{"formula": "ZrRuC", "sg": "P6̄2m", "case": "+1.2% biaxial strain parallel to (112̄0)", "xc": "BLYP", "calculated Eg [eV]": 0.0}
{"formula": "TaGe", "sg": "F4̄3m", "xc": "optB88-vdW", "calculated Eg [eV]": 0.0}
{"formula": "ordered Sn₀.₅Ge₀.₅O₂", "sg": "P2₁/c", "case": "-1% biaxial strain parallel to (001)", "xc": "HSE06@PBE", "calculated Eg [eV]": 3.0}
{"formula": "In₃ScO₆", "sg": "R3", "case": "shear strain of +4.5% between the [11̄00] and [112̄0] directions", "xc": "HSE03", "calculated Eg [eV]": 3.2}
{"formula": "LiLaBi₂O₇", "sg": "I4̄m2", "case": "shear strain of +5.4% between the [100] and [001] directions", "xc": "r2SCAN meta-GGA", "calculated Eg [eV]": 0.0}
{"formula": "ordered In₀.₇₅Al₀.₂₅P₀.₇₅As₀.₂₅", "sg": "Aem2", "case": "uniaxially strained by +1% along [010]", "xc": "DFT-LDA", "calculated Eg [eV]": 0.8}
{"formula": "Pt8Ge3Si5", "sg": "Pm", "case": "-1% biaxial strain in the (001) plane", "xc": "DFT (PBE)", "calculated Eg [eV]": 0.0}
{"formula": "tetragonal perovskite lead titanate", "xc": "GW (G0W0 from PBE)", "calculated Eg [eV]": 3.6}
{"formula": "Hf₄WSi₅", "sg": "R3̄m", "case": "at 12 GPa", "xc": "DFT (PBEsol)", "calculated Eg [eV]": 0.0}
{"formula": "barium zinc oxysulfide", "sg": "Cmcm", "xc": "r2SCAN+D3(BJ)-ATM", "calculated Eg [eV]": 2.7, "experimental value": "band gap = 3.9 eV (powder, diffuse reflectance)"}
{"formula": "lithiophilite (lithium manganese phosphate)", "xc": "DFT (PBE)", "remark": "not the ground state", "calculated Eg [eV]": 2.3}
{"formula": "InScO₃", "sg": "P6₃/mmc", "xc": "HSEsol", "calculated Eg [eV]": 3.8}